KZnPO4 (Pna21): theory against experiment

### Volume
| source | value | notes |
|---|---|---|
| measured | 15.30 Å³/atom | diffraction |
| r2SCAN+rVV10 | 14.15 Å³/atom | calculated |
| r²SCAN | 14.5 Å³/atom | calculated |